hcp Ni (P63/mmc) by PBE => max. atomic moment 0.67 μ_B, magnetization 0.68 T, Fermi-level spin polarization magnitude 85 %, energy of the lowest non-ferromagnetic order relative to the ferromagnetic state 38 meV per magnetic atom; vs lab value: Ni (fcc, Fm-3m): ordered moment 0.6 μB (for Ni, 0 K, neutron diffraction), saturation magnetisation 0.608 T
AgNiF5 (C2/c) by r2SCAN+U => max. atomic moment 1.68 μ_B, magnetization 0.00 T, energy of the lowest non-ferromagnetic order relative to the ferromagnetic state -9 meV per magnetic atom
Fe3Al2Cr3O12 (R3) by r2SCAN => max. atomic moment 3.83 μ_B, magnetization 0.49 T, energy of the lowest non-ferromagnetic order relative to the ferromagnetic state -163 meV per magnetic atom
CoGaS2Cl (C222) by r2SCAN => max. atomic moment 2.39 μ_B, magnetization 0.00 T, energy of the lowest non-ferromagnetic order relative to the ferromagnetic state -35 meV per magnetic atom
Gd2Th4O11 (Cm) by r2SCAN => max. atomic moment 6.86 μ_B, magnetization 0.00 T, energy of the lowest non-ferromagnetic order relative to the ferromagnetic state -1 meV per magnetic atom
GdBi2O4I (P4/mmm) by r2SCAN => max. atomic moment 6.89 μ_B, magnetization 0.00 T, energy of the lowest non-ferromagnetic order relative to the ferromagnetic state -1 meV per magnetic atom
Cs2CoF5 (I4mm) by r2SCAN => max. atomic moment 2.92 μ_B, magnetization 0.00 T, energy of the lowest non-ferromagnetic order relative to the ferromagnetic state -1 meV per magnetic atom
PdCr2Te4 (Fd-3m) by r2SCAN => max. atomic moment 3.11 μ_B, magnetization 0.36 T, Fermi-level spin polarization magnitude 1 %, energy of the lowest non-ferromagnetic order relative to the ferromagnetic state 35 meV per magnetic atom
LiNi2O4 (P4_122) by r2SCAN+U => max. atomic moment 0.94 μ_B, magnetization 0.18 T, energy of the lowest non-ferromagnetic order relative to the ferromagnetic state 149 meV per magnetic atom
CoF3 (I4/mcm) by r2SCAN+U => max. atomic moment 3.09 μ_B, magnetization 0.00 T, energy of the lowest non-ferromagnetic order relative to the ferromagnetic state -212.3 meV per magnetic atom; vs lab value: CoF3 (rhombohedral VF3 type, R-3c): ordered moment 4.4 μB (for Co, neutron diffraction)
Ni2Ag15O3 (P-3m1) by r2SCAN (remark: the magnetic order is undecided) => max. atomic moment 1.26 μ_B, magnetization 0.00 T, Fermi-level spin polarization magnitude 0.0 %, energy of the lowest non-ferromagnetic order relative to the ferromagnetic state -1 meV per magnetic atom
AlMoO3 (R-3) by r2SCAN+U+rVV10 => max. atomic moment 1.63 μ_B, magnetization 0.00 T
EuMg(CO3)2 (R-3) by r2SCAN (remark: the magnetic order is undecided) => max. atomic moment 6.79 μ_B, magnetization 0.71 T, energy of the lowest non-ferromagnetic order relative to the ferromagnetic state 0.0 meV per magnetic atom
LT-TbTiGe by PBE (remark: 4f moments left out) => max. atomic moment 0.38 μ_B, magnetization 0.04 T, Fermi-level spin polarization magnitude 18 %, energy of the lowest non-ferromagnetic order relative to the ferromagnetic state 8 meV per magnetic atom; vs lab value: ordered moment 9 μB (for Tb, 2 K, neutron powder diffraction)
Rb2VO3 (Cmcm) by r2SCAN+U (remark: the magnetic order is undecided) => max. atomic moment 0.75 μ_B, magnetization 0.11 T, energy of the lowest non-ferromagnetic order relative to the ferromagnetic state 0.0 meV per magnetic atom
CoFe2O4 (Imma) by HSE06 => max. atomic moment 4.00 μ_B, magnetization 0.48 T, energy of the lowest non-ferromagnetic order relative to the ferromagnetic state -198 meV per magnetic atom; vs lab value: CoFe2O4 (spinel, Fd-3m): saturation magnetisation 0.534 T (298 K)